r²SCAN run on Ti₃Ga intermetallic in Pm3̄m, no. 221, (111) slab, 6.9 Å thick finished: mean nearest-neighbour distance = 2.800 angstrom, distance between the top and bottom atomic planes of the slab = 4.680 angstrom, minimum interatomic distance = 2.789 angstrom
r²SCAN+rVV10 run on La₃Ag₂Al₇ intermetallic in R3̄m, no. 166 (remark: doubtful: it includes the strain energy of another functional's geometry) finished: ΔHf = -0.50 eV per atom
r²SCAN run on magnesium mercury telluride (MgHg₄Te₅) in Cm, no. 8, Bi_Te defect (site 5 of 5), 1/15 substitution finished: length of lattice vector a = 15.43 angstrom, unit-cell parameter b = 4.625 angstrom, cell parameter along the c axis = 11.34 angstrom, average distance from the dopant site to its 4 nearest neighbors = 2.825 angstrom, ΔV/V (per-atom volumes) = 0.272 %
PET-OMAD-S (machine-learned potential) run on Ag₂Al₂STe₃ in C2, no. 5 finished: ΔHf = -0.38 eV per atom
r²SCAN+D3(BJ)-ATM run on RbCaCO₃F(112̄0) in P6̄m2, no. 187, 12.8 Å thick finished: electron affinity (EA) = 1.17 eV
DD-RSH-CAM run on HMnOCl in Cmc21, Fe substituting for Mn, 1 in 8 finished: computed largest energy gap near the Fermi level = 5.659 eV, computed energy gap between occupied and unoccupied states = 5.659 eV, net magnetic moment of the simulation cell (spin only) = 1 μ_B, largest local magnetic moment (spin contribution) = 4.526 μ_B
HSE06 run on Sr3BiS4 in I4/mmm (remark: doubtful: it includes the strain energy of another functional's geometry) finished: ΔHf = -1.72 eV per atom
HSE03 run on In₄AlP₄As(100) in I4̄m2, no. 119, 8.3 Å thick finished: computed energy band gap = 1.60 eV
BLYP run on yttrium iron silicide (YFeSi) in P4/nmm, no. 129, La_Y defect, 1/8 substitution (remark: doubtful: it includes the strain energy of another functional's geometry) finished: substitution energy = 0.37 eV
r²SCAN+SOC run on BaZnAl₃ intermetallic in I4̄m2, no. 119, (100) slab, 8.9 Å thick (remark: doubtful: it includes the strain energy of another functional's geometry) finished: surface energy = 0.86 J m-2
r²SCAN run on scandium arsenide (Sc₂As) in P6̄2m, no. 189 finished: length of lattice vector a = 7.328 angstrom, cell parameter along the c axis = 3.869 angstrom, mass density = 4.563 g cm⁻³, mean nearest-neighbour distance = 2.795 angstrom, minimum interatomic distance = 2.719 angstrom
WC run on paramelaconite (Cu₄O₃) finished: electronic DOS in a window of about ±0.4 eV centered on the Fermi energy = 0.455 states/eV per atom, spin polarisation near the Fermi level = 3.54 %, largest local magnetic moment (spin contribution) = 0.231 μ_B; vs experiment: ordered moment = 0.46 μB (for Cu, on Cu²⁺, the only magnetic site, by neutron diffraction, on a natural single crystal)
PBEsol run on Ru3Al2B2 in Cmmm finished: ΔHf = -0.48 eV per atom
HSE06 run on Nb₂WMo₄ intermetallic in R3m, no. 160, substitutional vanadium impurity at the Mo site (next to 4 Mo and 4 Nb), 1/16 substitution (remark: doubtful: it includes the strain energy of another functional's geometry) finished: substitution energy = 0.03 eV
r²SCAN+rVV10 run on iron titanium oxide (FeTi₂O₅) in P1̄, no. 2, F_O defect (next to 2 Fe and 2 Ti), 1/20 substitution finished: substitution energy = -0.04 eV
r²SCAN+rVV10 run on potassium iron molybdenum oxide (KFeMo₂O₈) in P3̄m1, no. 164, (101̄0) slab, 4.9 Å thick finished: electron affinity (EA) = 5.43 eV
MACE-MPA-0 (machine-learned potential) run on beta-RbCO₂, V_O⁰ defect (site 1 of 2), 32-atom supercell, elemental reference states finished: defect formation energy = 4.57 eV
PBEsol run on Ti₂CrZn intermetallic in P4/mmm, no. 123 finished: min. optical phonon freq. at Γ (imag. as negative) = 164.1 cm⁻¹
optPBE-vdW run on Al₈C₃N₄ in R3̄m, no. 166, Cu_Al defect (next to 1 C and 3 N), 1/24 substitution (remark: doubtful: it includes the strain energy of another functional's geometry) finished: substitution energy = 4.73 eV
HSE06 run on francium rubidium bromide (FrRb₂Br₃) in P3̄m1, no. 164 finished: ΔHf = -1.91 eV per atom
r²SCAN run on ScTaCo₂Bi₂ intermetallic in Pmn2₁, no. 31, Lu_Sc defect, 1/4 substitution finished: length of lattice vector a = 4.325 angstrom, unit-cell parameter b = 8.658 angstrom, cell parameter along the c axis = 6.124 angstrom, average distance from the dopant site to its 10 nearest neighbors = 2.947 angstrom, ΔV/V (per-atom volumes) = 0.911 %
HSE06 run on Hf₂Ti₂Al₃ intermetallic in Cmmm, no. 65, V_Al⁰ defect, 28-atom supercell, elemental reference states (remark: doubtful: it includes the strain energy of another functional's geometry) finished: defect formation energy = 2.90 eV
HSE06 run on PdAg₅Sn₂ intermetallic in P3m1, no. 156, (112̄0) slab, 7.7 Å thick finished: workfunction = 4.14 eV
HSE06 run on francium rubidium niobium telluride (Fr₂RbNbTe₄) in I4̄2m, no. 121, (100) slab, 18.4 Å thick (remark: doubtful: the cells may differ in a second way, such as a distortion that only some of them made, so their differences needn't come from the stated change) finished: computed energy band gap = 1.85 eV